Calculated properties

cubic BaO3Ti, relaxed from Pmmm by DFT (PBEsol) → volume 12.5 Å³/atom; vs experiment: volume 12.89 Å³/atom (diffraction)
Ba2O6TiZr (#225) by DFT (PBEsol) → volume 13.5 Å³/atom